First-principles data

r²SCAN+U predicts that alpha-MoO3 in Pnma has a shear modulus of 39 GPa and a tensile modulus of 90 GPa.

r²SCAN gives monoclinic BaSnS2 in P21/c a shear modulus of 15 GPa and a tensile modulus of 39 GPa.

r²SCAN predicts that orthorhombic titanium sesquioxide in Immm has a shear modulus of 99 GPa and a tensile modulus of 255 GPa. In the lab, Ti2O3 (R-3c) shows a shear modulus of 94.5 GPa.

r²SCAN+rVV10 gives rhombohedral NaPrTe2 in R-3m a shear modulus of 20 GPa and a tensile modulus of 49 GPa.

r²SCAN gives orthorhombic Mn2GaO6 in Pnnm a shear modulus of 93 GPa and a tensile modulus of 244 GPa.

r²SCAN+rVV10 predicts that tetragonal K2Zn7Sn2As8 in P42/nmc has a shear modulus of 28 GPa and a tensile modulus of 71 GPa.

r²SCAN predicts that tetragonal V2Tc in I4/mmm has a shear modulus of 118 GPa and a tensile modulus of 304 GPa.

r²SCAN+rVV10 predicts that cubic CdIn3SbTe4 in Pa-3 has a shear modulus of 9 GPa and a tensile modulus of 24 GPa.

GGA-PBEsol gives La9C56 in C2/m a shear modulus of 74 GPa and a tensile modulus of 183 GPa.

r²SCAN gives β-strontium orthosilicate a shear modulus of 50 GPa and a tensile modulus of 126 GPa.

r²SCAN predicts that triclinic Li4Mg24Zn8Hf3O40 in P1 has a shear modulus of 91 GPa and a tensile modulus of 228 GPa.

r²SCAN predicts that trigonal Ba6Sr4V6O25 in P3 has a shear modulus of 30 GPa and a tensile modulus of 77 GPa.

r²SCAN predicts that orthorhombic Ti7C6N in Immm has a shear modulus of 207 GPa and a tensile modulus of 495 GPa.

r²SCAN gives NbPd3Te in Pmmn a shear modulus of 32 GPa and a tensile modulus of 78 GPa.

r²SCAN predicts that monoclinic gallium orthoarsenate in P21/c has a shear modulus of 51 GPa and a tensile modulus of 131 GPa.

r²SCAN predicts that monoclinic Ba2WO2N2 in C2/m has a shear modulus of 21 GPa and a tensile modulus of 58 GPa.

r²SCAN predicts that monoclinic SnIr3Te5 in P2/m has a shear modulus of 57 GPa and a tensile modulus of 147 GPa.

r²SCAN+rVV10 predicts that tetragonal copper indium diselenide in P4/m has a shear modulus of 9 GPa and a tensile modulus of 24 GPa. Experiment gives CuInSe2 (I-42d) a shear modulus of 21.81 GPa (polycrystal, 295 K, from pulse-echo speeds of sound). Experiment gives CuInSe2 (chalcopyrite, I-42d) a Young's modulus of 68.8 GPa (ultrasound).

r²SCAN gives orthorhombic Ni9CdInSnN3 in Amm2 a shear modulus of 69 GPa and a tensile modulus of 186 GPa.

r²SCAN predicts that tetragonal KNaSr4Ti4Ta2N12 in P4/nmm has a shear modulus of 54 GPa and a tensile modulus of 141 GPa.

r²SCAN gives rhombohedral Sm9Si2As8 in R-3m a shear modulus of 51 GPa and a tensile modulus of 126 GPa.

r²SCAN gives hexagonal Co3PdPt2 in P63/mcm a shear modulus of 74 GPa and a tensile modulus of 196 GPa.

r²SCAN predicts that rhombohedral ThZrN2 in R-3m has a shear modulus of 126 GPa and a tensile modulus of 317 GPa.

r²SCAN predicts that monoclinic Th3As5S in P21/c has a shear modulus of 47 GPa and a tensile modulus of 119 GPa.